Computed values

crystal  symmetry  system  method  mean atomic volume [Å3/atom]  lab value
CuPtCo  No. 156  -  MACE-MPA-0 (machine-learned potential)  13.2  -
SbTe3  No. 160  pressurized to 8 GPa  GGA-PBEsol  25.9  -
NiTi3Si4  No. 6  -  GGA-PBEsol  13.7  -
ordered Sn0.5625Si0.4375  No. 35  +0.8% (001) biaxial strain  MACE-MPA-0 (machine-learned potential)  28.4  -
TiWHf2O8  No. 6  -0.8% (001) biaxial strain  GGA-PBEsol  11.5  -
In2YKSb2  No. 25  pressurized to 3 GPa  GGA-PBE  27.8  -
Ga3InP2As2  No. 25  -  MACE-MPA-0 (machine-learned potential)  23.7  -
V2C  P-3m1  -  GGA-PBE  11.0  V2C (Pbcn): volume 10.99 Å³/atom (diffraction)
Na5In3O4  No. 25  +0.5% uniaxial strain parallel to [010]  GGA-PBE  18.8  -
BaGeSi3O9  No. 188  -  rigid-ion Morse (force field)  13.4  -
B2 AuMn  -  -  GGA-PBE  16.4  -
cubic double perovskite strontium chromium rhenium oxide  -  -  SevenNet-0 (machine-learned potential)  12.5  -
CoIrRuTa  No. 47  -  GGA-PBE  14.0  -
rock-salt silicon carbide  No. 225  -  PBEsol+D3  8.2  SiC (R3m): volume 10.33 Å³/atom (diffraction)
ReMoS4  No. 187  pressurized to 1 GPa  optB88-vdW  17.9  -
fluorite-type tin dioxide  -  -  PET-OMat-S (machine-learned potential)  11.4  SnO2 (P42/mnm): volume 11.92 Å³/atom (diffraction)
ScBi2FeO6  R3  +1% biaxial strain in the (0001) plane  GGA-PBEsol  13.1  -
Fe2Ni  Cmmm  -  GGA-PBE  11.5  -
MoWS4  P-6m2  +2% biaxial strain in the (0001) plane  PBE+D3(BJ)  17.9  -
Ni2PCl  P-4m2  +1.6% biaxial strain in the (110) plane  GGA-PBE  16.0  -
Zr2HfO6  No. 5  -2% uniaxial strain parallel to [001]  PET-OMAD-S (machine-learned potential)  24.7  -
MnS (manganese(II) sulfide)  No. 194  -  GGA-PBE  16.1  MnS (F-43m): volume 21.95 Å³/atom (diffraction)
TaC (tantalum carbide)  No. 186  -  GGA-PBEsol  13.8  TaC (Fm-3m): volume 11.04 Å³/atom (diffraction)
MnLiAs  No. 129  +0.5% (001) biaxial strain  GGA-PBEsol  16.9  unstrained MnLiAs (P4/nmm): volume 18.72 Å³/atom (diffraction)
Co2Rb3CsO4  No. 2  -  PBE+U  24.4  -
ordered Si0.5Ge0.5  No. 156  -0.75% (0001) biaxial strain  PET-OMAD-S (machine-learned potential)  21.0  -
ordered Al0.625Ga0.375N  No. 81  -3.6% (100) biaxial strain  PBE+D4  10.4  -
BiZnBa2Sb  No. 46  +2.4% (100) biaxial strain  GGA-PBE  39.2  -
Ga2NP  P3m1  at 2.5 GPa  SevenNet-l3i5 (machine-learned potential)  15.8  -
In3GaAs4  P-43m  -  r²SCAN  26.9  -
IrRu5  No. 155  -1% uniaxial strain parallel to [11-20]  r²SCAN  13.6  -
hexagonal FeTe  P63/mmc  -  CHGNet 0.3.0 (machine-learned potential)  18.4  volume 17.67 Å³/atom (diffraction)